Calculated properties

- L12 Fe₃Pt: PW91 net moment 2.0 μB/atom; vs experiment: saturation moment per atom = 2.15 μB
- W₂NiMnO₈ [C2/m]: PBE+U net moment 0.6 μB/atom